Computed values

Within PBE, Li2HfN2 (space group P-3m1) is found to have a calculated direct gap E_g,dir of 2.750 eV.
GaB3N2As2 (space group Pmm2) (at 8 GPa) was studied in GW (G0W0@PBE), where its calculated direct gap E_g,dir equals 0.807 eV.
Y2InGaO6 (space group P-6m2) (+2% uniaxial strain along [11-20], other dimensions held) was studied in PBE0@PBE, where its calculated direct gap E_g,dir equals 4.869 eV.
Sn3GeSi2N8 (space group Pm) was studied in PBE0@PBE, where its calculated direct gap E_g,dir equals 3.210 eV.
In the lab, SnS1.25Se0.75 (alloy, P-3m1) shows an optical gap of 1.71 eV (300 K, piezoreflectance). Sn4S5Se3 (space group P3m1) was studied in LDA, where its calculated direct gap E_g,dir equals 0.573 eV.
YScAlN3 (space group P3m1) (+1.5% biaxial strain in the (0001) plane, other dimensions held) was studied in PBE, where its calculated direct gap E_g,dir equals 1.583 eV.
Within r²SCAN, HfWO5 (space group Pmn2_1) (-1% biaxial strain in the (100) plane) is found to have a calculated direct gap E_g,dir of 1.151 eV.
MgCdZnO3 (space group P3m1) (-1.5% uniaxial strain along [1-100]) was studied in WC, where its calculated direct gap E_g,dir equals 0.907 eV.
Within PBE0, SnZrSSe3 (space group P3m1) (on the lattice of SnGeSSe3) is found to have a calculated direct gap E_g,dir of 2.139 eV.
MgS2 (space group R-3m) (started as R-3m) was studied in PBE0, where its calculated direct gap E_g,dir equals 2.867 eV.
Measurements on MgTe (F-43m) find a band gap of 3.6 eV. B1 MgTe was studied in PBE0@PBE, where its calculated direct gap E_g,dir equals 3.578 eV.
Within HSE03, GeSnO4 (space group Cmmm) is found to have a calculated direct gap E_g,dir of 2.154 eV.